DFT results

* Au$_{3}$AgSn$_{4}$ in R3, #146, +1% (0001) biaxial strain: PBE volume per atom 23.0 Å³ per atom
* tellurium-I, -0.75% (11-20) biaxial strain: PBE+D3(BJ) (remark: without LO-TO splitting) highest Γ-point phonon frequency 129 1/cm [experiment: unstrained Te (crystalline tellurium (helical chains), P3121): highest zone-centre phonon 144 cm⁻¹ (Raman spectroscopy)]
* InBPAs in Pmm2, #25: PBEsol (remark: doubtful) DOS near E$_{F}$ (about ±0.2 eV) 0.095 states/eV per atom
* SnTiC$_{2}$ in R-3m, #166: revPBE DOS near E$_{F}$ (about ±0.2 eV) 0.224 states/eV per atom, ⟨v$_{F}$⟩ 4.945 10⁵ m/s
* YCrCo$_{8}$Si$_{4}$ in I4/mcm, #140: PBE magnetic moment 0.37 μB per atom
* L12 PdCu$_{3}$, -1.5% (001) biaxial strain: PET-MAD-S 1.6 (machine-learned potential) volume per atom 12.2 Å³ per atom [experiment: unstrained PdCu3 (Pm-3m): volume 12.56 Å³/atom (diffraction)]
* ScIn3O6 in Cm: PBE formation energy from the elements -1.99 eV atom⁻¹
* Hf2TiO6 in P-3m1: r2SCAN computed band gap 2.30 eV
* beryllium in P6$_{3}$/mmc, #194, +0.8% (0001) biaxial strain: PBE (remark: doubtful) lowest Γ-point phonon frequency excluding acoustic modes (imaginary reported as negative) 492.8 1/cm
* 2H-silver, ε_[0001] = +1%, uniaxial: r2SCAN volume per atom 17.4 Å³ per atom [experiment: unstrained Ag (P63/mmc): volume 17.81 Å³/atom (diffraction)]
* Ti$_{2}$SiGeO$_{8}$ in Imm2, #44, (001) plane strained biaxially by -3%, remaining dimensions unchanged: r2SCAN mean NN distance 1.802 Å, min. Ge–1NN distance 1.835 Å, maximum first-shell bond length around germanium 1.884 Å
* GeSi$_{7}$ in I-42m, #121: r2SCAN a 5.465 Å, c-axis lattice parameter 10.93 Å, volumetric mass density 2.739 g/cc, mean NN distance 2.359 Å
* Ga2Al3P2As3 in Imm2: HSE06@PBE computed band gap 1.98 eV
* NiV$_{2}$ in Fm-3m, #225: PBE DOS near E$_{F}$ (about ±0.2 eV) 1.943 states/eV per atom, ⟨v$_{F}$⟩ 2.312 10⁵ m/s
* EuMnO$_{2}$ in R-3m, #166, -1% (0001) biaxial strain: MACE-MPA-0 (machine-learned potential) (remark: not the ground state) elastic strain energy 1.665 meV atom⁻¹, ⟨σ$_{∥}$⟩ (tension positive) -1.913 GPa
* wurtzite boron phosphide in P6$_{3}$mc, #186: r2SCAN computed direct gap E$_{g}$,dir 2.942 eV [experiment: BP (F-43m): smallest direct gap 4.25 eV (film, photo- and electroreflectance)]
* BaCo2Al9 in P6/mmm: PBE a 7.916 Å, c-axis lattice parameter 3.973 Å [experiment: a = 7.916, c = 3.97 Å (powder XRD)]
* AuInSn$_{2}$ in P-3m1, #164: LAK DOS near E$_{F}$ (about ±0.2 eV) 0.304 states/eV per atom, ⟨v$_{F}$⟩ 9.784 10⁵ m/s
* Cu$_{3}$Ga$_{2}$AlO$_{6}$ in C2/m, #12: PBE (remark: without LO-TO splitting) highest Γ-point phonon frequency 694 1/cm
* AlBN$_{2}$ in Cmm2, #35: optB88-vdW volume per atom 12.0 Å³ per atom
* SnHgS$_{2}$ in P-6m2, #187: rev-vdW-DF2 volume per atom 30.4 Å³ per atom
* Fe$_{3}$Co$_{2}$Pd in P-3m1, #164: PBE volume per atom 12.4 Å³ per atom
* CoNi$_{3}$Ge$_{2}$Si$_{2}$ in Pm, #6, ε_[001] = +1.5%, uniaxial: WC DOS near E$_{F}$ (about ±0.2 eV) 0.310 states/eV per atom
* BaPb2C2O6F2 in R-3m, -0.75% biaxial strain in the (10-10) plane: rev-vdW-DF2 a 5.212 Å, c-axis lattice parameter 23.06 Å, volumetric mass density 6.561 g/cc, mean NN distance 1.710 Å, min. C–1NN distance 1.298 Å, maximum first-shell bond length around carbon 1.300 Å [experiment: unstrained BaPb2C2O6F2 (R-3m): a = 5.186, c = 23.488 Å (293 K, diffraction)]
* TiTaS2Te2, sheet, -2% biaxial strain in its plane: PBEsol DOS near E$_{F}$ (about ±0.2 eV) 0.598 states/eV per atom, elastic strain energy 7.711 meV atom⁻¹, average in-plane stress σ$_{2D}$ (+ tensile, − compressive) -1.787 N/m
* LuYAl2O6 in P-3m1: PBE electron effective mass 0.38 mₑ
* NbSSe, free-standing 2D crystal: PBEsol (remark: doubtful) electron work function 5.67 eV
* Sr3NiO4F in I4/mcm: r2SCAN largest local magnetic moment (spin contribution) 1.870 μ_B
* CaY6Li in P-6m2: PET-MAD-S 1.6 (machine-learned potential) polycrystalline shear modulus in the Voigt-Reuss-Hill approximation 13.87 GPa, Hill-averaged Young's modulus 36.19 GPa, elastic tensor component C$_{11}$ 51.35 GPa, elastic tensor component C$_{12}$ 25.47 GPa, elastic tensor component C$_{13}$ 16.32 GPa, elastic tensor component C$_{33}$ 58.42 GPa
* IrRu$_{3}$Si$_{4}$ in Pm, #6: r2SCAN (remark: doubtful: it includes the strain energy of another functional's geometry) formation energy from the elements -0.62 eV atom⁻¹
* InGa$_{2}$P$_{2}$As in Imm2, #44: PBEsol hole eff. mass (directional harmonic avg.) 0.121 mₑ
* SrAl$_{2}$TaO$_{6}$ in P4/mmm, #123, under an applied pressure of 2 GPa: r2SCAN DOS near E$_{F}$ (about ±0.2 eV) 0.186 states/eV per atom